Compound & Symmetry & Case & Functional & Volume [Å³/atom] & experiment \\
\hline
BaTaO3 & P63/mmc & - & r2SCAN & 14.1 & - \\
HgCrO4 & P2_1/c & - & r2SCAN & 14.4 & - \\
Rb2MgZnF6 & P4/mmm & - & r2SCAN & 13.6 & - \\
Zr3C2N & P4/nmm & - & r2SCAN & 12.8 & - \\
SiS2 & P4_2/nmc & - & PBEsol & 21.3 & SiS2 (I-42d): volume = 21.34 Å³/atom (diffraction) \\
ZrTaPd6 & P63/mmc & - & r2SCAN & 15.6 & - \\
MgIn2SnN4 & Pmn2_1 & - & r2SCAN+rVV10 & 14.6 & - \\
Fe7AlB6 & P-1 & - & r2SCAN & 8.8 & - \\
Ba2FeS4 & Pnma & - & r2SCAN+rVV10 & 25.4 & - \\
LiCd2AlS4 & Pmn2_1 & - & r2SCAN+rVV10 & 22.2 & - \\
(AsF5)15(COF4) & Cm & - & rev-vdW-DF2 & 15.2 & - \\
Li7Hf14N18 & C2/m & - & r2SCAN & 10.8 & - \\
MgSnN2 & Fd-3m & - & r2SCAN+rVV10 & 11.1 & - \\
L12 ScGa3 & Pm-3m & - & BEEF-vdW & 17.7 & volume = 17.17 Å³/atom (diffraction) \\
Mg3Co2O6 & C2/m & - & r2SCAN+U & 9.2 & - \\
Rb3BiSe3 & R3m & - & r2SCAN+rVV10 & 36.4 & - \\
Ir3AuSn4 & P6_3/mmc & - & r2SCAN & 20.2 & - \\
ScHf6N9 & C2/m & - & r2SCAN & 11.8 & - \\
Th2Bi & I4/mmm & - & r2SCAN+rVV10 & 31.6 & - \\
SmPaO4 & I4_1/amd & - & r2SCAN & 13.3 & - \\
K2PtTe2 & Immm & - & r2SCAN+rVV10 & 31.8 & - \\
CoRuTe4 & P2_1/c & no spin & r2SCAN & 21.6 & - \\
Mg2Be6Te7Se & P-4m2 & - & r2SCAN+rVV10 & 24.1 & - \\
Zn5BeCl4 & I-4 & - & r2SCAN & 20.5 & - \\